Computed values

formula & space group & system & method & remark & result & experiment \\
\hline
Al$_{2}$AsSb & R3m & - & PET-OMat-S+D3(BJ) (machine-learned potential) & - & second-order elastic constant C$_{44}$ 28.49 GPa & - \\
GeHf$_{5}$N$_{8}$ & Pm & - & optB86b-vdW & doubtful & electron effective mass m* 0.45 m0 & - \\
Cd$_{2}$STe & P4/mmm & - & WC & - & density of states within about 0.2 eV of the Fermi energy 0.244 states/eV per atom; mean magnitude of the group velocity on the Fermi surface 4.974 10⁵ m/s & - \\
rock-salt ScSe & Fm-3m & - & PBE+D3(BJ) & - & volume 19.7 A^3/atom & volume = 20.09 Å³/atom (diffraction) \\
CuPbAlAs2 & Pmmm & - & SCAN & - & calculated energy band gap 0.00 eV & - \\
tetragonal BaTiO3 & P4mm & +0.75% biaxial strain in the (001) plane & PET-MAD-S 1.6 (machine-learned potential) & - & E$_{strain}$ 1.305 meV/atom; mean biaxial stress (tension positive) 2.155 GPa & - \\
NiFe$_{5}$ & C2/m & +2.4% uniaxial strain along [010] & MEAM (force field) & - & E$_{strain}$ 1.679 meV/atom; applied uniaxial stress (σ > 0 for tension) 1.845 GPa & - \\
VSbO$_{5}$ & Amm2 & - & HSEsol & - & calculated energy band gap 1.53 eV & - \\
Mn$_{2}$Ca$_{2}$N & P4/mmm & - & CHGNet 0.3.0 (machine-learned potential) & - & volume 19.4 A^3/atom & - \\
WC & P6$_{3}$mc & - & LDA+SOC & - & DOS(E$_{F}$) 0.382 states/eV per atom & - \\
Al4SbN3 & Cm & - & r²SCAN & - & enthalpy of formation -0.81 eV/atom & - \\
diamond-cubic Ge & - & - & GFN1-xTB (tight binding) & - & G$_{VRH}$ 34.11 GPa; Hill-averaged Young's modulus 88.00 GPa; energy relative to the P63/mmc phase -1.94 meV/atom; Hill-averaged Poisson ratio 0.290; Vickers hardness predicted by an empirical model 5.151 GPa; polycrystalline longitudinal sound velocity 4.831 km/s & shear modulus = 54.5 GPa (isotropic aggregate from single-crystal data), Young's modulus = 128 GPa, Poisson's ratio = 0.27 (diamond, 300 K), microindentation hardness = 7.644 GPa, longitudinal speed of sound = 5400 m/s, or 5.4 km/s \\
Sn$_{2}$KAsF$_{2}$ & P$\bar{6}$m2 & at 2 GPa & PBEsol & - & volume 20.9 A^3/atom & - \\
Sn$_{4}$S$_{6}$SeTe & P3m1 & - & PBE+D3(BJ) & - & calculated density 5.247 g/cm^3; mean NN distance 2.685 Å; lattice parameter along the a axis 3.613 Å; c lattice constant 24.46 Å; mean distance between the tin site and the 6 closest atoms 2.744 Å & - \\
Zr$_{7}$HfN$_{8}$ & C2/m & - & MACE-MPA-0 (machine-learned potential) & without LO-TO splitting & highest optical phonon frequency at Γ 486 cm^-1 & - \\
Ni$_{2}$Zr$_{2}$GeSi & Pmn2$_{1}$ & - & LDA & doubtful: the average over energy may be far from the value at the Fermi level itself, and can even change the other way & density of states within about 0.4 eV of the Fermi energy 0.477 states/eV per atom & - \\